Calculated properties

tolovkite (IrSbS) in P213
functional: r²SCAN+rVV10
calculated Eg: 1.71 eV

Sn2BeMgAs4 in I-4
functional: HSE
calculated Eg: 1.27 eV

CdMgSe2 in Pna21
functional: HSE
calculated Eg: 2.64 eV

AlZn2AgSe4 in I-42m
functional: DD-r²SCANH with spin-orbit coupling
calculated Eg: 2.54 eV

Ag2Li3 in P4/mmm
functional: r²SCAN
calculated Eg: 0.00 eV

olivine-type Ca2GeO4
functional: DD-RSH-CAM with spin-orbit coupling
calculated Eg: 7.60 eV

Zn16Se15Br in Cm
functional: GGA-PBEsol
calculated Eg: 0.00 eV

InNb5 in P4/mmm
functional: r²SCAN
calculated Eg: 0.00 eV

TaTiLuO6 in P21/c
functional: HSE
calculated Eg: 5.19 eV

Sc23TcSe24S24 in P1
functional: HSE
calculated Eg: 1.68 eV

Ag3PS4 in Pmn21, start: r²SCAN
functional: GW (G0W0@r²SCAN)
calculated Eg: 2.40 eV
observed: optical gap = 2.43 eV (at room temperature, by diffuse reflectance)

Ga4HgAs4S in Cm
functional: r²SCAN+rVV10
calculated Eg: 0.74 eV

Sc4AuS2 in Cmcm
functional: HSE
calculated Eg: 0.00 eV

La2FeGaO6 in P21/c
functional: r²SCAN
calculated Eg: 1.49 eV

WYSrNaO6 in P21
functional: HSE
calculated Eg: 4.46 eV

ZnAl in R-3m
functional: r²SCAN
calculated Eg: 0.00 eV